First-principles data

Formula  Symmetry  System  Method  Remark  Result  experiment
SnTlAlHgBr4  Cm  -  r2SCAN  doubtful: it includes the strain energy of another functional's geometry  energy of mixing from HgTl2SnBr4 and HgAl2SnBr4 in the C2/m structure 3.273 meV/atom  -
BaSnZr2O6  Imm2  -  rSCAN  doubtful: it includes the strain energy of another functional's geometry  formation energy -3.2 eV/atom  -
Ga3ZnBa  I-4m2  -  TM  -  density of states within about 0.2 eV of the Fermi level 0.336 states/eV per atom  -
AuScBa2O4  P4/mmm  -  HSE06  -  calculated smallest direct gap 3.140 eV  -
Hg2SSe  P-4m2  -  HSE06  -  formation energy -0.3 eV/atom  -
Ge2Sn4SiC  Amm2  -  WC  -  calculated band gap 0.0 eV  -
InAl4PAs4  R3m  -0.75% uniaxial strain along [0001]  PBEsol  -  lowest optical phonon at the zone centre (negative if imaginary) 39.25 cm⁻¹  -
Mg5PdIn  P4/mmm  -  PBEsol  -  volume 21 Å³/atom  -
AuLiH2  R-3m  -1.5% [0001] uniaxial strain  PBEsol  -  volume 10 Å³/atom  -
ScCd2  P6/mmm  on the lattice of ScZn2  WC+SOC  -  density of states within about 0.2 eV of the Fermi level 0.715 states/eV per atom; mean Fermi velocity 4.542 10⁵ m/s  -
RhV  P4/mmm  -  OFR2  -  formation energy -0.4 eV/atom  -
V5Si  R-3m  -  HSE06  -  calculated band gap 0.0 eV  -
GaInSTe  P-3m1  -  HSE06+D3(BJ)  -  calculated band gap 0.5 eV  -
Ni2CuAuSn8  I4/mmm  -  optB88-vdW  doubtful: it includes the strain energy of another functional's geometry  energy of mixing from NiCuSn4 and NiAuSn4 in the P4/mmm structure 2.991 meV/atom  -
ZnAl2Se4 (zinc aluminum selenide)  I-42m  -  PBEsol+U  -  volume 23 Å³/atom  ZnAl2Se4 (I-4): volume = 23.58 Å³/atom (diffraction)
MgCu2Te2  R-3m  -  PBEsol  -  volume 21 Å³/atom  -
Li2Al2SeTe3  C2  -  CAM-B3LYP  -  calculated band gap 5.9 eV  -
ZnCdSe2  Pmc21  -  PET-OMat-S (machine-learned potential)  -  mean lattice thermal conductivity at 300 K 5.367 W/(m K); mean lattice thermal conductivity at 300 K with a single isotope of each element 5.464 W/(m K)  -
Ca4As2ClBr  P2/m  -  PBEsol  -  lowest optical phonon at the zone centre (negative if imaginary) 57.81 cm⁻¹  -
Mo3B4  Immm  -  r2SCAN-L  -  volume 10 Å³/atom  -
kesterite Cu2ZnSnSe4  I-4  +1% biaxial strain in the (001) plane  PBEsol  -  lowest optical phonon at the zone centre (negative if imaginary) 58.88 cm⁻¹; mean lattice thermal conductivity at 300 K 7.121 W/(m K); lattice thermal conductivity across the c axis at 300 K 7.181 W/(m K); lattice thermal conductivity along the c axis at 300 K 7.002 W/(m K); mean lattice thermal conductivity at 300 K with a single isotope of each element 7.214 W/(m K)  Cu2ZnSnSe4 (I-4): thermal conductivity = 3.75 W/(m K) (at slightly above 300 K, on a pressed powder); unstrained Cu2ZnSnSe4 (I-4): thermal conductivity = 3.2 W/(m K)
Cd2Li2Cs2Te3Se  C2  -  PET-OMat-S (machine-learned potential)  -  transverse speed of sound in a polycrystal 1.399 km/s; elastic Debye temperature 143.1 K  -
Ca2SrO3  P-3m1  pressurized to 12 GPa  HSE06  -  calculated band gap 4.9 eV  -
Ta2Nb3C2N3  P-6m2  -  vdW-DF-cx  -  formation energy -1.0 eV/atom  -
Zn2SnSiAs4  I-42m  -0.8% biaxial strain in the (001) plane  r2SCAN  -  energy relative to the unstrained cell 1.030 meV/atom; mean in-plane stress, positive in tension -0.902 GPa  -
Nb5TaS6  P-31m  biaxially strained by +3% in the (0001) plane  PBEsol  -  lowest optical phonon at the zone centre (negative if imaginary) 89.66 cm⁻¹  -
TiTeSe2S2  P-1  biaxially strained by +1.2% in the (100) plane  optPBE-vdW  -  volume 25 Å³/atom  -
PtPd2ReO6  Cmmm  -  PET-OMat-S (machine-learned potential)  doubtful: it relaxed to a cell whose proportions differ from the given one's by over 8%  volume 12 Å³/atom  -
BeK2Rb2P2  R-3m  -  PET-OMAD-S (machine-learned potential)  -  shear modulus (Hill average) 5.63 GPa; Young's modulus (Hill average) 15.19 GPa; elastic constant C11 28.98 GPa; elastic constant C12 11.15 GPa; elastic constant C13 8.20 GPa; elastic constant C33 39.90 GPa  -
AgLaAlCa  P4mm  at the lattice parameters of CaMgLaAg  PBEsol  -  Drude plasma energy (mean over directions) 2.590 eV; Drude plasma energy (in the basal plane) 2.944 eV; Drude plasma energy (along c) 1.671 eV; resistivity times mean free path, ρλ (mean over directions) 25.78 10⁻¹⁶ Ω m²; resistivity times mean free path, ρλ (in the basal plane) 19.95 10⁻¹⁶ Ω m²; resistivity times mean free path, ρλ (along c) 62.10 10⁻¹⁶ Ω m²  -
Au2VZr5  P-4m2  -  rev-vdW-DF2  not the ground state; doubtful: it includes the strain energy of another functional's geometry  formation energy -0.3 eV/atom  -
TiPtSi  F-43m  +0.5% biaxial strain in the (001) plane  PET-MAD-S 1.6 (machine-learned potential)  -  volume 17 Å³/atom  -